* La$_{3}$ZnO$_{6}$ [Cmc2$_{1}$, No. 36]: DFT-r2SCAN volume 15.9 Å³ per atom
* Ga$_{2}$SiSe [I$\bar{4}$2d, No. 122], hydrogen interstitial defect (H$_\text{i}$): the study of a defect (r2SCAN, against HSE06's band edges) defect's formation energy in mid-gap, under the growth that favours it 1.66 eV
* SrMg2N2 [P-3m1]: r2SCAN+rVV10 theoretical band gap 2.42 eV
* Ca$_{5}$Si$_{2}$N$_{6}$ [C2/m, No. 12]: DD-r2SCANH theoretical band gap 4.44 eV
* Mo$_{3}$B$_{2}$ [P4/mbm, No. 127], dilute Ge dopant: DFT-r2SCAN heat of solution of Ge 1.44 eV, heat of solution of Ge at saturation 2.06 eV, change of volume by one atom of Ge 10.1 Å³
* CsTbMgTe$_{3}$ [Cmcm, No. 63]: DFT-HSE06 density 5.00 g/cm³, energy above competing phases -12 meV/atom
* Ca2InN [P63/mmc]: DFT-r2SCAN net moment 0.00 μB per atom
* ScCuGa$_{5}$ [P4/mmm, No. 123]: DFT-r2SCAN volume 16.6 Å³ per atom
* Tm7Ta8MnC16 [No. 2]: DFT-r2SCAN shear modulus 173 GPa, Young's modulus 411 GPa
* SrSiTeO$_{6}$ [P312, No. 149], (10$\bar{1}$2) surface: r2SCAN+rVV10 (remark: may be polar) surface energy 1.27 J/m²
* BaHgSnS4 [Ama2]: r2SCAN+rVV10 theoretical band gap 2.30 eV [experiment: band gap 2.77 eV (powder)]
* CdZn2S3 [Cmc21]: DD-RSH-CAM with spin-orbit coupling theoretical band gap 3.55 eV
* LiScSiO4 [Pnma]: DD-r2SCANH theoretical band gap 8.42 eV
* alpha-dilithium oxide: DFT-r2SCAN volume 8.0 Å³ per atom [experiment: volume 8.19 Å³/atom (diffraction)]
* CsMo$_{6}$Te$_{7}$ [R$\bar{3}$, No. 148]: r2SCAN+rVV10 elongation of the equilibrium shape 1.72, flatness of the equilibrium shape 1, share of the equilibrium shape on its main form of face 73 %, mean surface energy of the equilibrium shape 0.34 J/m², formation energy of a 5 nm particle -0.371 eV per atom, sphericity of the equilibrium shape 0.86
* Ni2ZnSi2 [P-3m1], (11-20) surface: DFT-r2SCAN (remark: on (11−20), O next to Ni and Zn, H to Ni and Si) energy of H2O's fragments side by side in r2SCAN -0.40 eV
* chrysoberyl-type beryllium chromite: r2SCAN+U shear modulus 127 GPa, Young's modulus 321 GPa
* TlCuHfS3 [Cmcm]: DFT-HSE06 theoretical least direct gap 1.76 eV, theoretical band gap with spin-orbit coupling 1.73 eV
* LiLaTl [P$\bar{6}$m2, No. 187]: DFT-r2SCAN net moment 0.08 μB per atom
* V$_{2}$B [I4/mcm, No. 140]: DFT-r2SCAN shear modulus 208 GPa, Young's modulus 490 GPa
* ZnO (zinc monoxide), thallium incorporated on the zinc sublattice (TlZn): r2SCAN, against HSE06's band edges defect's donor level, below the conduction-band bottom 0.50 eV, defect's deepest level, from the nearer band edge 0.50 eV
* γ-MoC [P-6m2]: DFT-r2SCAN bulk modulus 364 GPa
* Cu15TiMo8O32 [P1]: DFT-HSE06 theoretical least direct gap 1.55 eV
* Sm$_{2}$Cu$_{2}$Tl [P4/mbm, No. 127]: DFT-r2SCAN energy of formation -0.34 eV per atom
* Na3YBr6 [P21/c]: G0W0 with spin-orbit coupling theoretical band gap 7.05 eV
* α-copper(II) orthovanadate [P$\bar{1}$, No. 2]: r2SCAN+U+rVV10 largest atomic moment 0.67 μB, magnetisation 0.00 T, lead of parallel spins over the best other order -10 meV per magnetic atom
* Co$_{3}$Pd$_{5}$ [P4/mmm, No. 123]: DFT-r2SCAN bulk modulus 180 GPa
* NiOsSb$_{4}$ [P2/m, No. 10]: r2SCAN+rVV10 (remark: the magnetic order is undecided) largest atomic moment 0.37 μB, magnetisation 0.00 T, size of the spin polarisation at Fermi level 0.00 %, lead of parallel spins over the best other order -2 meV per magnetic atom
* CdZn$_{3}$Te$_{4}$ [P$\bar{4}$3m, No. 215]: G0W0 from r2SCAN (with r2SCAN's spin-orbit coupling added) theoretical least direct gap by G0W0 with spin-orbit coupling 2.00 eV, theoretical excess of the least direct gap over the band gap by G0W0 with spin-orbit coupling 0.00 eV
* MgGaAlO$_{4}$ [Imma, No. 74]: DFT-r2SCAN net moment 0.00 μB per atom
* Ba4Si2Te5Se3 [P1], (100) surface: r2SCAN+rVV10 surface energy 0.40 J/m²
* CrO$_{2}$ (chromium(IV) oxide) [Pnma, No. 62]: r2SCANh energy of formation -2.05 eV per atom [experiment: CrO2 (P42/mnm): formation enthalpy -598 kJ/mol (298 K)]